* ErTeI (Pmmn), temperature: 300, carriers: holes, doping: 19: AMSET in r2SCAN with spin-orbit coupling Seebeck coefficient calculated with AMSET at room temperature and a hole concentration of 10¹⁹ cm⁻³ 228 μV/K
* NiAs-type TiAs (P6_3/mmc): DFT (r2SCAN) density 5.76 g/cm³, E_hull (compound itself excluded from the hull) 8 meV atom⁻¹, DOS at E_F 0.82 per eV per atom
* WTaCsN4 (P6_3), temperature: 300: DFT (r2SCAN) four-phonon contribution to the total scattering rate of heat-carrying phonons at room temperature (BTE, r2SCAN) 32 %, thermal-conductivity-weighted median phonon mean free path at room temperature from r2SCAN BTE calculations 2.8 nm
* InNaSi2As4 (I-4): r2SCAN+rVV10 ΔE_f -0.2 eV/atom
* BaPtS2 (P4/mbm): r2SCAN+rVV10 ΔE_f -1.5 eV/atom
* BaCeB2O6 (R-3): DFT (r2SCAN) computed minimum direct energy gap 1.98 eV
* K2Ti6O13 (C2/m): hybrid DFT (HSE06) computed minimum direct energy gap 4.47 eV, density 3.27 g/cm³, E_hull (compound itself excluded from the hull) 27 meV atom⁻¹
* Pt3Rh4LaAs3 (P-6m2): the learned potential PET-MAD, at its own relaxed structure and not DFT's MLIP-relaxed volume 16.70 A^3/atom, energy of formation from structural optimisation using only a machine-learning force field -0.461 eV/atom, MLIP hull distance at the MLIP-optimized geometry 279 meV atom⁻¹
* PbFCl-type CaHCl: r2SCAN+rVV10 V/N 16 A^3/atom [measured: volume 16.96 Å³/atom (diffraction)]
* antiperovskite TlSc3C: DFT (r2SCAN) V/N 19 A^3/atom
* NaAgCo2O4 (P-6m2): r2SCAN+U ΔE_f -1.2 eV/atom
* AlYSiTe (P3m1): DFT (r2SCAN) V/N 26 A^3/atom
* trigonal MoTl2O4: DFT (r2SCAN) highest hole effective mass in any crystal direction 2.70 m₀, VB1–VB2 splitting at the VBM 0.77 eV, minimum energy separation to the next conduction band for states near the CBM 0.14 eV, smallest separation ΔE_min to the next band for near-edge hole states 0.44 eV, splitting between the spin-up and spin-down conduction band minima 0.00 eV, magnitude of the exchange splitting of the valence band edge 0.00 eV
* LiCoO2 (P63/mmc): r2SCAN+U V/N 8 A^3/atom [measured: LiCoO2 (R-3m): volume 8.04 Å³/atom (298 K, diffraction)]
* Ca2CN2I2 (C2/m): r2SCAN+rVV10 static dielectric constant 6
* ZrLi2Rb2Te4 (Ibam): DFT (r2SCAN) density 4.04 g/cm³, E_hull (compound itself excluded from the hull) 5 meV atom⁻¹, cohesive energy (E_coh) 3.38 eV/atom
* NbTe4Br (C2/c): r2SCAN+D4 magnetic moment per atom 0.0 μ_B/atom
* Na3ScB2O6 (P-3): HSE06, on the structure from r2SCAN HSE06 electronic dielectric constant 2.64
* SnSrN (P4/nmm): DFT-PBEsol density 5.91 g/cm³, DOS at E_F 0.20 per eV per atom
* ScLiP2O7 (P2_1): DFT (r2SCAN) magnetic moment per atom 0.0 μ_B/atom
* Pt2Ga3 (P-3m1): rev-vdW-DF2 ΔE_f -0.6 eV/atom
* BaCu2P4 (Fddd): r2SCAN+rVV10 density 4.97 g/cm³, E_hull (compound itself excluded from the hull) -42 meV atom⁻¹, cohesive energy (E_coh) 4.12 eV/atom, DOS at E_F 0.11 per eV per atom
* Ba3Li4Si2N6 (C2/m): DFT (r2SCAN) electron DOS mass 2.09 m₀, electron effective mass in the lightest direction 0.36 m₀, heaviest principal electron mass 11.23 m₀, energy separation to the next conduction band at the CBM 1.33 eV, hole density-of-states effective mass 2.73 m₀, smallest principal effective mass of holes 0.93 m₀
* GaCsSbBr7 (P2_1/m): r2SCAN+rVV10 V/N 35 A^3/atom
* CaBaAs (I4/mmm): r2SCAN+rVV10, from the Fermi surface average unscreened plasma frequency 1.48 eV
* AlCuSeS (Pmm2), temperature: 300, carriers: holes, doping: 19: r2SCAN's bands with HSE06's correction to the gap (with spin-orbit coupling) bandgap calculated with spin–orbit coupling (SOC) 2.19 eV
* Al2YAsSe6 (Pc): r2SCAN+rVV10 magnetic moment per atom 0.0 μ_B/atom
* ZrS (P6_3/mmc): DFT (r2SCAN) ΔE_f -1.8 eV/atom
* SiTeS (Cc): hybrid DFT (HSE06) computed band gap E_g 2.4 eV
* ZrCu2Tl2S4 (C2/m), element: Tl: a learned potential, harmonic, on a structure that the potential relaxed and DFT didn't frequency of the softest zone-centre optic mode with a machine-learning interatomic potential (negative when imaginary) 34 cm^-1, MLIP highest zone-center phonon frequency without the non-analytical correction 327 cm^-1, lowest cell-doubling zone-boundary phonon frequency (MLIP, imaginary modes shown as negative) 24 cm^-1, largest imaginary phonon frequency from a machine-learning potential (given as negative, 0 if none) 0 cm^-1, upper limit of the phonon spectrum predicted by an ML potential 330 cm^-1, mean phonon frequency ⟨ω⟩ (MLIP) 158 cm^-1
* Ir3Mg (Imm2): DFT (r2SCAN) ΔE_f -0.3 eV/atom
* ZrMnAs (P-62m): DFT (r2SCAN) V/N 17 A^3/atom